DFT results

Hf3Zr2N5 in I4/mmm, No. 139, [100]–[001] shear strain: +4.5% | PBEsol | DOS near EF (about ±0.2 eV): 0.303 states/eV per atom | E(ε) − E(0): 9.034 meV/atom | shear stress σs: 5.742 GPa
CoAgBr2 in R3m, No. 160 | PBE (remark: doubtful: it includes the strain energy of another functional's geometry) | enthalpy of formation: -0.03 eV atom⁻¹
CoCu in R-3m, No. 166 | WC | DOS near EF (about ±0.4 eV): 0.984 states/eV per atom | spin polarization near the Fermi level: -63.30 % | largest on-site spin moment: 1.553 Bohr magnetons
PdPb2 in I4/mcm, No. 140 | optB86b-vdW | volume: 23.5 Å3/atom [experimental value: volume 22.95 Å³/atom (diffraction)]
Pb3SnZr2O9 in Cmmm, No. 65 | r²SCAN | calculated E_gap: 3.04 eV
Cs3TiF7 in P4/mbm, No. 127 | PET-MAD-S 1.6 (machine-learned potential) | enthalpy of formation: -3.46 eV atom⁻¹
V6BiSb in P-6m2, No. 187 | PET-OMat-S (machine-learned potential) | lowest q = 0 optical phonon frequency ν_opt (minus sign if imaginary): 94.22 cm⁻¹
Li2TiMoO6 in R3, No. 146 | PBEsol | mass density: 4.065 g/cc | average nearest-neighbour interatomic distance: 1.874 Å | unit cell dimension a: 5.051 Å | lattice parameter c: 14.07 Å | average Ti-site bond length (6 nearest neighbors): 1.977 Å
In3AlN4 in R3m, No. 160 | PBEsol | mass density: 6.250 g/cc | average nearest-neighbour interatomic distance: 2.051 Å | unit cell dimension a: 3.414 Å | lattice parameter c: 33.76 Å | average Al-site bond length (4 nearest neighbors): 1.996 Å
TaNiSi4 in F222, No. 22 | PBE | volume: 13.9 Å3/atom
NiAgCo2 in P4/mmm | PBE | mass density: 9.347 g/cc | average nearest-neighbour interatomic distance: 2.569 Å | unit cell dimension a: 3.634 Å | lattice parameter c: 3.827 Å | average Co-site bond length (12 nearest neighbors): 2.616 Å
TaPtS2Se2 in P-3m1, No. 164, same cell size and shape as VPtS2Se2 | revPBE | DOS near EF (about ±0.2 eV): 0.347 states/eV per atom
Ag3PO4 in C2/c, -2% biaxial strain in the (010) plane | PET-OMat-S (machine-learned potential) | volume: 14.2 Å3/atom [experimental value: unstrained Ag3PO4 (P-43n): volume 13.68 Å³/atom (diffraction)]
HfVO4 in Pmc2_1, No. 26, [001] axis strained uniaxially by +1% | PBE | calculated E_gap: 0.00 eV
hexagonal BaVSe3, spins antiparallel between neighbouring (0001) planes | MS2 (remark: doubtful: it includes the strain energy of another functional's geometry) | total energy referenced to the ferromagnetically initialised calculation: 216.3 meV per V atom
Sr2BiTaO6 in R-3, No. 148, (0001) plane strained biaxially by +3%, remaining dimensions unchanged | r²SCAN | calculated minimum vertical band gap: 2.671 eV
InGaAl2As2Sb2 in Pm, -1.2% biaxial strain in the (001) plane | PBE | E(ε) − E(0): 2.814 meV/atom | half-trace of the in-plane stress tensor (compression negative): -1.314 GPa
InGa3Al2P6 in Cm, No. 8 | GFN1-xTB (tight binding) (remark: without LO-TO splitting) | maximum zone-center phonon frequency (no LO-TO splitting): 396 cm⁻¹
NaLaZr2O6 in Imm2, No. 44, [010] axis strained uniaxially by +2% | PET-MAD-S 1.6 (machine-learned potential) | volume: 13.6 Å3/atom
AuAlSe2 in Pmn2_1, No. 31, [100] axis strained uniaxially by -1.2% | PBE+D3(BJ) (remark: doubtful: the gap is so narrow that the bands may be inverted) | average electron effective mass: 0.27 m_0
ScInAlN3 in P3m1 | PBE | C13: 87.52 GPa | C33: 416.6 GPa | C44: 101.8 GPa | ν (Hill average): 0.256 | polycrystalline longitudinal elastic wave velocity vl: 7.812 km/s | polycrystalline transverse sound velocity: 4.475 km/s
hexagonal BN, [0001] axis strained uniaxially by -1.5% | non-SCC DFTB+LJ (tight binding) | average electron effective mass: 0.56 m_0
SnSiO3 in Cm, No. 8 | PBEsol | d_avg (Sn site to first-shell neighbours): 2.397 Å
CsMn2B2 in I4/mmm, No. 139 | PBE | volume: 19.7 Å3/atom